formula & symmetry & system & theory & result & experiment \\
\hline
Pb$_2$AsVO$_6$ & No. 123 & - & PBEsol & density 8.938 g/cm3; average nearest-neighbor distance ⟨d$_{NN}$⟩ 2.100 Å; unit-cell parameter a 3.866 Å; c 7.910 Å; mean bond length between the As site and its 6 nearest neighbours 1.945 Å & - \\
MgCd$_2$HgTe$_4$ & No. 8 & - & MACE-MPA-0+D3(BJ) (machine-learned potential) & volume 34.7 Å³ per atom & - \\
WSSe & P-3m1 & - & GW (G0W0@PBE) & theoretical bandgap energy 1.13 eV & WSSe (P3m1): optical gap 1.89 eV (film, 1 layer, 4 K, reflectance contrast and photoluminescence) \\
CaMn$_2$Ta$_2$O$_9$ & No. 36 & - & PBE+U & maximum local spin moment 3.940 μ_B & - \\
SiO2 & Imma & +0.8% biaxial strain in the (100) plane & HSE06@PBE & theoretical lowest direct bandgap 7.125 eV & unstrained SiO2 (P42/mnm): optical gap 8.75 eV (single crystal, 290 K, optical absorption threshold) \\
Pd4AuCuSn2 & Amm2 & - & PBEsol & density 12.11 g/cm3; average nearest-neighbor distance ⟨d$_{NN}$⟩ 2.742 Å; unit-cell parameter a 4.613 Å; cell parameter along the b axis 5.730 Å; c 9.585 Å; mean bond length between the Pd site and its 12 nearest neighbours 2.822 Å & - \\
graphite (carbon) & No. 194 & -0.5% biaxial strain in the (0001) plane & optB88-vdW & minimum optical phonon frequency ω$_{min}$ at the Γ point (imaginary modes negative) 49.80 1/cm & - \\
Mg$_2$Pd$_3$O$_8$ & No. 186 & +2.25% shear strain between [1-100] and [0001] & PBE & theoretical lowest direct bandgap 0.792 eV & - \\
anatase-type SnO2 & I41/amd & -1.2% biaxial strain in the (001) plane & revPBE+D3(BJ) & hole effective mass (harmonic mean over directions) 4.590 m_0; elastic strain energy 2.857 meV per atom; mean biaxial stress (tension positive) -2.748 GPa & - \\
ScGdCuO$_4$ & No. 63 & - & r2SCAN & magnetic moment per atom 1.00 μB per atom & - \\
beta-gallium(II) sulfide & No. 194 & - & PBE+D3(BJ) & E$_f$ -0.73 eV/atom & formation enthalpy -210 kJ/mol (298 K) \\
In$_3$P$_2$Sb & No. 20 & - & PET-OMAD-S (machine-learned potential) & compression modulus 55 GPa & - \\
TiSiC2 & Cm & - & B3LYP+D3(BJ) & theoretical bandgap energy 2.15 eV & - \\
gallium niobate (GaNbO$_4$) & No. 65 & - & PBEsol & unit-cell parameter a 6.481 Å; cell parameter along the b axis 6.690 Å; c 3.014 Å; density 5.760 g/cm3; average nearest-neighbor distance ⟨d$_{NN}$⟩ 1.975 Å & - \\
Zn$_2$SSe & No. 115 & - & PBEsol & theoretical bandgap energy 1.55 eV & - \\
Cd$_3$S$_2$Se & No. 44 & - & PBEsol & volume 25.8 Å³ per atom & - \\
antifluorite magnesium stannide & - & - & optB86b-vdW & volume 26.0 Å³ per atom & volume 25.73 Å³/atom (diffraction) \\
Pb$_2$SnTiO$_6$ & No. 225 & - & PBE & volume 13.2 Å³ per atom & - \\
YIn5N6 & P2/m & - & PET-OMAD-S (machine-learned potential) & E$_f$ -0.19 eV/atom & - \\
ScPd$_3$ & No. 221 & on the lattice of ScAl3 & PBEsol & elastic stiffness coefficient c$_{44}$ 64.21 GPa; ν (Hill average) 0.289; speed of sound (longitudinal, polycrystalline) 4.317 km s⁻¹; polycrystalline transverse sound velocity 2.350 km s⁻¹; Debye temperature (elastic) 304.2 K & - \\
1T-lithium titanium disulfide & - & - & LDA & average DOS within approximately ±0.4 eV of the Fermi level 0.458 states/eV per atom & - \\
Sc$_4$Al$_3$N$_7$ & No. 166 & -4.5% biaxial strain in the (0001) plane, other dimensions held & PET-MAD-S 1.6 (machine-learned potential) & elastic strain energy 80.15 meV per atom; mean biaxial stress (tension positive) -31.80 GPa & - \\
Ag$_2$TaNbO$_6$ & No. 83 & - & mBJ & effective mass of electrons 0.56 m_0 & - \\
ZrSnPtSe6 & R3 & - & mBJ & effective mass of electrons 1.41 m_0 & - \\
Co6ZnGeC2 & P4/mmm & +1.6% biaxial strain in the (001) plane & LDA & elastic strain energy 8.181 meV per atom; mean biaxial stress (tension positive) 8.217 GPa & - \\
Cu3PS3 & R3c & - & r2SCAN & effective mass of electrons 0.50 m_0 & - \\
Pd$_8$GeSi$_3$ & No. 44 & at 4 GPa & PBEsol & average DOS within approximately ±0.4 eV of the Fermi level 0.404 states/eV per atom & - \\
BeCdSi$_2$P$_4$ & No. 82 & - & PBEsol & effective mass of electrons 0.33 m_0 & - \\
LiCuTi$_4$S$_8$ & No. 216 & +1% uniaxial strain along [111] & PBE & volume 18.4 Å³ per atom & - \\
CaZrPd4Bi2 & R-3m & +1% biaxial strain in the (0001) plane & PET-MAD-S 1.6 (machine-learned potential) & elastic strain energy 2.031 meV per atom; mean biaxial stress (tension positive) 1.569 GPa & - \\
FeMnCdPb & No. 99 & at 4.5 GPa & PBEsol & relative change in volume ΔV/V$_0$ -4.845 % & - \\
BaSrHfZrO$_6$ & No. 216 & +1% biaxial strain in the (001) plane & PBE & volume 14.9 Å³ per atom & - \\